First-principles data

CaTe (space group P63/mmc) | DFT (PBEsol) | theoretical band gap Eg: 1.83 eV [expt.: CaTe (Fm-3m): optical gap 4.1 eV]
21R-SiC, +0.5% uniaxial strain along [0001] | DFT-LDA | theoretical band gap Eg: 1.87 eV [expt.: unstrained SiC (21R, R3m): band gap 2.86 eV (4.2 K, indirect, exciton gap (exciton binding energy not added))]
C6 Cs2 Ir1 Li1 N6 (space group #225), +3.6% biaxial strain in the (001) plane | HSE06@PBE | theoretical band gap Eg: 6.50 eV
Co1 Ge2 Ni1 (space group #26) | DFT (PBEsol) | theoretical band gap Eg: 0.00 eV